Pd-Ni-In compound PdNiIn₄ in Fmmm, orthorhombic by DFT (r2SCAN) → lattice constant a 9.003 Å, lattice constant b 9.059 Å, lattice constant c 11.57 Å
zirconium cobalt germanide (ZrCoGe) in Cmc2₁, orthorhombic by DFT (r2SCAN) → lattice constant a 4.074 Å, lattice constant b 7.058 Å, lattice constant c 6.544 Å, density 7.865 g/cm³, mean distance to the nearest neighbour 2.489 Å, mean distance from Zr to its 14 nearest neighbours 2.935 Å
rubidium europium sulfide (RbEuS₂) in R3̄m, rhombohedral by DFT (PBEsol) → lattice constant a 4.127 Å, lattice constant c 22.56 Å, density 4.513 g/cm³, mean distance to the nearest neighbour 2.925 Å, mean distance from S to its 3 nearest neighbours 2.797 Å; vs experiment: a = 4.126, c = 22.89 Å (293 K, diffraction)
Lu2MoO6 in I-42m by hybrid DFT (HSE06) → lattice constant a 4.020 Å, lattice constant c 15.13 Å